DFT results

GeSb2Te4 in R3m, isolated sheet, 2-layer; rVV10; avg. NN distance r_NN 3.020 Å; height difference Δz between the highest and lowest atoms 25.39 Å; mean layer spacing 14.13 Å
PtBaGe(001) slab in P213, film thickness 10.3 Å; DFT-PBE; surface energy γ 0.84 J m⁻²
zinc-blende InP in F-43m; PET-OMAD-S (machine-learned potential); atomic volume 25.4 Å³ per atom [experimental value: volume 25.03 Å³/atom (diffraction)]
BiSn2Sb3Te8 in Pm, isolated sheet, 1-layer slab; rev-vdW-DF2 (remark: doubtful); m_h* (harmonic average over directions) 0.166 m_0
Cu5Mn(001) slab in P2/m, film thickness 12.7 Å; LDA (VWN); electronic DOS in a window of about ±0.2 eV centered on the Fermi energy 0.477 states/eV per atom; spin polarization ratio near the Fermi energy -27.16 %; maximum spin magnetic moment on a single atom 3.284 Bohr magnetons
D019 SnMg3; PET-MAD-S 1.6 (machine-learned potential); bulk elastic modulus 47 GPa
ordered W0.5Mo0.5Te2 in P-3m1, Bi at the Mo position (Bi(Mo)), x_Bi = 25%; DFT-HSE06 (remark: doubtful); net magnetic moment of the simulation cell (spin only) 0.500 Bohr magnetons; maximum spin magnetic moment on a single atom 0.120 Bohr magnetons
WHfN2(11-20) slab in P-6m2, film thickness 4.4 Å; DFT-PBEsol; avg. NN distance r_NN 2.087 Å; vertical distance between the film's topmost and bottommost nuclei 2.948 Å; shortest interatomic distance 2.016 Å
Al2Se3(010) slab in Cc, film thickness 13.4 Å; DFT-PBEsol; electron affinity (EA) 4.14 eV
naquite (FeSi), (001) facet, film thickness 15.6 Å; DFT-PBE (remark: doubtful); surface energy γ 2.40 J m⁻²
Hg3Cd2ZnS3Te3 in Cm; DFT-PBEsol; atomic volume 28.5 Å³ per atom
ordered Na0.5Li0.5Ta0.5Nb0.5O3 in R3; DFT-PBEsol; computed widest band gap in the vicinity of the Fermi level 4.181 eV; computed energy separation between the highest filled and lowest empty states 4.181 eV
Al2InBP4 in P3m1, neutral Al monovacancy (V(Al)) (site 2 of 2), 32-atom supercell; DFT-HSE06; computed widest band gap in the vicinity of the Fermi level 0.336 eV; computed energy separation between the highest filled and lowest empty states 0.000 eV
GaAl2Sb3 in P3m1, neutral Al vacancy (site 2 of 2), 24-atom cell, from the pure elements; DFT-PBE (remark: doubtful); ΔE_f 2.19 eV
ReO3 in P6322, vanadium at the Re position, +1.5% biaxial strain in the (0001) plane, 1/6 doping; DFT-PBE (remark: doubtful: it includes the strain energy of another functional's geometry); ΔE_sub -1.29 eV
GaTi2(10-10) slab in P63/mmc, film thickness 15.5 Å; DFT-PBEsol; work function φ 3.92 eV
CoPtCu in P3m1; DFT-PBEsol; electronic DOS in a window of about ±0.2 eV centered on the Fermi energy 0.901 states/eV per atom; average Fermi velocity 3.762 10⁵ m/s; spin polarization ratio near the Fermi energy -62.51 %; maximum spin magnetic moment on a single atom 1.832 Bohr magnetons
MgSiO3 in Ibam; DFT-PBEsol; density 2.366 g/cm^3; avg. NN distance r_NN 1.688 Å; a-axis lattice constant 9.509 Å; b-axis length 10.79 Å; c-axis lattice parameter 5.495 Å; average distance from Mg to its 4 nearest neighbors 1.939 Å [experimental value: MgSiO3 (enstatite, Pbca): density 3.2 g/cm³ (approximate value)]
Ga4InAlAs6(010) slab in Cm, film thickness 6.1 Å; DFT (LDA); electron affinity (EA) 5.05 eV
Cu4NbTi(110) slab in Amm2, film thickness 5.7 Å; DFT-PBEsol; avg. NN distance r_NN 2.499 Å; vertical distance between the film's topmost and bottommost nuclei 4.822 Å; shortest interatomic distance 2.447 Å
Pb3SnS4 in Pm-3m; DFT-PBEsol; VRH shear modulus G 32.15 GPa; isotropic Young's modulus in the Voigt–Reuss–Hill (VRH) scheme 81.90 GPa; ν_H 0.274; longitudinal acoustic velocity (polycrystalline average) 3.796 km/s; transverse elastic wave velocity in the polycrystal 2.119 km/s; elastic-constant Debye temperature T_D 239.6 K
TiCsCl3 in Pm-3m; DFT-PBEsol (remark: not the ground state); atomic volume 25.0 Å³ per atom
VAlC2(11-20) slab in R3m, film thickness 8.1 Å; DFT-PBE; electron affinity (EA) 3.88 eV
δ-TiH2, Sn at the Ti position (Sn(Ti)), substituted fraction x = 1/16; DFT-r2SCAN; ΔE_sub 5.04 eV
fcc Al, neutral C at an interstitial site (C(i)), vs. pure elements, 27 atoms/cell; SevenNet-0 (machine-learned potential); ΔE_f 1.20 eV
Nb2MgO6(100) slab in P-421m, film thickness 9.5 Å; DFT-PBE; computed lowest direct band-gap energy E_dir 3.112 eV [experimental value: bulk Nb2MgO6 (Pbcn): optical gap 4.2 eV (single crystal, 15 K, optical absorption edge)]
InAgI4 in P2/m, isolated sheet, 2-layer; r²SCAN+rVV10; VBM depth below vacuum 5.81 eV
C15 Al2Ca in Fd-3m, Ge at the Al position (Ge(Al)), substituted fraction x = 1/16; DFT-PBE; electronic DOS in a window of about ±0.4 eV centered on the Fermi energy 0.473 states/eV per atom
BP, neutral B monovacancy (V(B)) in a sheet, 32-atom supercell; DFT-PBE; maximum spin magnetic moment on a single atom 0.111 Bohr magnetons
cotunnite-type CaH2(010) slab, film thickness 5.3 Å; DFT-PBE (remark: doubtful: it includes the strain energy of another functional's geometry); surface energy γ 0.70 J m⁻²
Ta3C2N in R32; MACE-MPA-0 (machine-learned potential); VRH shear modulus G 98.00 GPa; isotropic Young's modulus in the Voigt–Reuss–Hill (VRH) scheme 266.2 GPa; highest Gamma-point phonon wavenumber of the calculated cell 506.6 cm^-1; ΔE_mix vs. P-6m2 TaN and P-6m2 TaC 44.60 meV per atom; ν_H 0.358; longitudinal acoustic velocity (polycrystalline average) 5.616 km/s
WGeSi in I4mm; optB88-vdW (remark: doubtful: it includes the strain energy of another functional's geometry); formation energy 0.14 eV atom⁻¹